Calculated properties

We ran DFT (PBEsol) on In6AlP4As3 (space group R3m, #160) and found that its min. optical phonon freq. at Γ (imag. as negative) is 27.60 1/cm.
When La2Cu2GeGa (space group P-6m2, #187) is calculated with DFT (PBEsol), the computed bandgap energy is 0.00 eV.
In experiments on unstrained CuGaS2 (chalcopyrite, I-42d), the highest zone-centre phonon is 372 cm⁻¹ (Raman spectroscopy). When CuGaS2 (space group P-4m2, #115) (cell parameters taken from CuGaSe2) is calculated with DFT (r2SCAN) (remark: without LO-TO splitting), the ω_max(Γ) is 279 1/cm.
When K2ZnSnSeTe3 (space group Cm, #8) is calculated with DFT (r2SCAN), the heat of formation is -0.75 eV per atom.
We ran WC on CuHfSn (space group P63mc) (on the lattice of CuTiSn) and found that its density of states within about 0.2 eV of the Fermi energy is 0.310 states/eV per atom.
We ran r²SCAN50 on In3Al2As5 (space group R3m) (+3% uniaxial strain along [0001]) and found that its computed bandgap energy is 3.09 eV.
We ran r²SCAN+rVV10 on SrPbS2O8 (space group P-3m1) and found that its computed bandgap energy is 4.38 eV.
Measurements on CaFeOS (polar hexagonal layered, CaZnOS type, P63mc) find a band gap of 1.43 eV (powder, diffuse reflectance UV-visible spectroscopy). When CaFeOS (space group P2_1, #4) is calculated with PBE0, the computed bandgap energy is 3.80 eV.
Measurements on LiZnSb (F-43m) find a = 6.23 Å (powder). Measurements on LiZnSb (GaGeLi type, P63mc) find a density of 5.222 g/cm³. We ran DFT (r2SCAN) on LiZnSb (space group F-43m) and found that its calculated density is 5.046 g cm⁻³, its mean nearest-neighbor separation is 2.748 Å, its lattice constant a is 6.345 Å and its average Sb-site bond length (8 nearest neighbors) is 2.748 Å.
We ran HISS on TaPd (space group P4/nmm, #129) (biaxially strained by +1.5% in the (001) plane) (remark: without LO-TO splitting) and found that its ω_max(Γ) is 205 1/cm.
When FeGa2Si (space group P6_3/mmc, #194) is calculated with vdW-DF3-opt1, the density of states within about 0.2 eV of the Fermi energy is 0.421 states/eV per atom.
When HfZr3GeSi (space group C2, #5) is calculated with DFT (r2SCAN), the volume is 19.5 Å³ per atom.